First-principles data

- HgZn3Se3Te in Pmm2: PET-OMAD-S (machine-learned potential) V/N 25.3 A^3/atom
- BaSr2CaSe4 in Cmmm, +1.5% biaxial strain in the (010) plane, other dimensions held: HSE06 calculated smallest valence-to-conduction band gap at the same k-point 2.978 eV
- BaCu2S2 in I41/amd, -3% biaxial strain in the (001) plane, other dimensions held: AM05 calculated band gap 1.41 eV; vs measured: unstrained BaCu2S2 (α, Pnma): band gap = 2.3 eV
- CsLiCl2 in P4/nmm: LAK (remark: doubtful: it includes the strain energy of another functional's geometry) ΔE_f -2.24 eV per atom
- ZnHgSe2 in P3m1: r2SCAN+D3(BJ) (remark: doubtful: it includes the strain energy of another functional's geometry) ΔE_f -0.51 eV per atom
- MgBe3H4F4 in C2: PET-MAD-S 1.6 (machine-learned potential) bulk modulus B 9 GPa
- NaKH2 in R3m: LDA V/N 16.7 A^3/atom
- Fe6AlGaGe4 in Immm: HSE06 net spin moment 1.23 μB per atom
- ferroelectric LiNbO3 in R3c, at 12 GPa: r2SCAN a-axis lattice constant 4.984 Å, unit cell dimension c 13.55 Å, D_calc 5.053 g/cc, ⟨d_NN⟩ 1.885 Å, minimum first-shell distance around Li 1.941 Å, longest Li bond length in the first coordination shell 2.151 Å; vs measured: LiNbO3 (R3c) at ambient pressure: a = 5.15, c = 13.864 Å (single crystal, 298 K, congruent composition), density = 4.63 g/cm³ (single crystal)
- K2BaTa2O7 in I4/mmm, at 4 GPa: HSE06 calculated band gap 3.63 eV
- TiIrCuAl6 in P4mm: MS-PBEl V/N 17.5 A^3/atom
- Mg2SeTe in P4/mmm, +1.12% shear strain between [100] and [001]: MS2 calculated band gap 1.05 eV
- HgCd3O4 in Pmmm, +3% uniaxial strain along [010]: BEEF-vdW E_strain 3.199 meV/atom, uniaxial tensile stress (negative in compression) 2.426 GPa
- Cd2Zn3SSe4 in R3m, -3% biaxial strain in the (11-20) plane: HISS calculated band gap 2.32 eV
- VNbSiGe in Pmm2, on the lattice of TiNbSiGe: HSE06 electronic density of states near the Fermi level (within about 0.2 eV) 0.467 states/eV per atom, average Fermi velocity 6.073 10⁵ m/s
- Ge3Sn3C2 in Cm: HSE06 electronic density of states near the Fermi level (within about 0.2 eV) 0.077 states/eV per atom
- CuAlSO in P2/m: PBEsol ΔE_f -1.20 eV per atom
- Ta4Cr3 in P6/mmm, +1.2% uniaxial strain along [0001]: r2SCAN a-axis lattice constant 4.852 Å, unit cell dimension c 5.300 Å, D_calc 13.52 g/cc, ⟨d_NN⟩ 2.591 Å, minimum first-shell distance around Cr 2.426 Å, longest Cr bond length in the first coordination shell 2.426 Å
- In3NSb2 in P3m1: PET-MAD-S 1.6 (machine-learned potential) (remark: without LO-TO splitting) highest optical phonon frequency at Γ 513 cm⁻¹
- Na2InSbIBr5 in P1: PBEsol V/N 33.8 A^3/atom
- Ag in Fm-3m: PET-OMAD-S (machine-learned potential) V/N 16.6 A^3/atom; vs measured: volume = 17.05 Å³/atom (293 K, diffraction)
- ZnAlPSe in R3m: PBEsol bulk modulus B 76 GPa
- Ti3Ag2Ga in P4/mmm: PBEsol bulk resistivity × MFP, c direction 30.70 10⁻¹⁶ Ω m², polycrystalline Poisson's ratio ν (Hill average) 0.328, polycrystalline longitudinal sound velocity 5.125 km s⁻¹, S-wave velocity of the polycrystalline material 2.591 km s⁻¹, Debye temperature from elastic constants 343.9 K
- Y2Se3 in Fddd: PBEsol lowest q = 0 optical phonon frequency ν_opt (minus sign if imaginary) 41.56 cm⁻¹